Calculated properties

At the r2SCAN+U level, double perovskite Ba₂NiMoO₆ (space group Fm3̄m) (remark: without LO-TO splitting) shows a top optical phonon of 778 cm-1.

At the r2SCANh level, wulfenite (PbMoO₄) (remark: without LO-TO splitting) shows a top optical phonon of 906 cm-1. Measurements on it find a highest zone-centre phonon of 876 cm⁻¹ (tetragonal wulfenite, powder, Raman spectroscopy).

According to r2SCAN+rVV10, Mg₅Te₄S (space group I4̄m2) (remark: without LO-TO splitting) has a top optical phonon of 318 cm-1.

At the r2SCANh level, BeSO4 (space group I-4) (remark: without LO-TO splitting) shows a top optical phonon of 1158 cm-1.